Calculated properties

Calculations on TaW6 [R-3] with PET-MAD-S 1.6 (machine-learned potential) yield a mean atomic volume of 16.2 A^3/atom.

With vdW-DF, we obtain for monoclinic BaSr2Ag3O6 [C2/m] a mean atomic volume of 16.7 A^3/atom.

With DFT (r2SCAN), we obtain for rhombohedral Ni3GaC [R-3m] a mean atomic volume of 10.5 A^3/atom.

With DFT-PBEsol, we obtain for trigonal Rb2KTa3O9 [P3m1] a mean atomic volume of 12.9 A^3/atom.

Calculations on monoclinic CdBiS2Cl [C2/m] with hybrid DFT (HSE06) yield a mean atomic volume of 24.6 A^3/atom. Experimentally, CdBiS2Cl (Pnma) has a volume of 23.76 Å³/atom (293 K, diffraction).

Calculations on cubic perovskite SrFeO3 [Pm-3m] with PET-OMat-S (machine-learned potential) yield a mean atomic volume of 11.9 A^3/atom.

With rev-vdW-DF2, we obtain for Hf6P3Se4S2 [C2/m] a mean atomic volume of 21.3 A^3/atom.

With PET-OMat-S (machine-learned potential), we obtain for Cs4KCuBi2 [R-3m] a mean atomic volume of 47.6 A^3/atom.

Calculations on orthorhombic Co3IrAl4 [Pmmm] with DFT (r2SCAN) yield a mean atomic volume of 11.9 A^3/atom.

With PET-MAD-S 1.6 (machine-learned potential), we obtain for full-Heusler TiRu2Si a mean atomic volume of 13.2 A^3/atom.

Calculations on Ru2IrCo [P-6m2] with DFT (r2SCAN) yield a mean atomic volume of 13.1 A^3/atom.

With MACE-MPA-0 (machine-learned potential), we obtain for tetragonal TiNi2Si2 [P4/nmm] a mean atomic volume of 13.3 A^3/atom.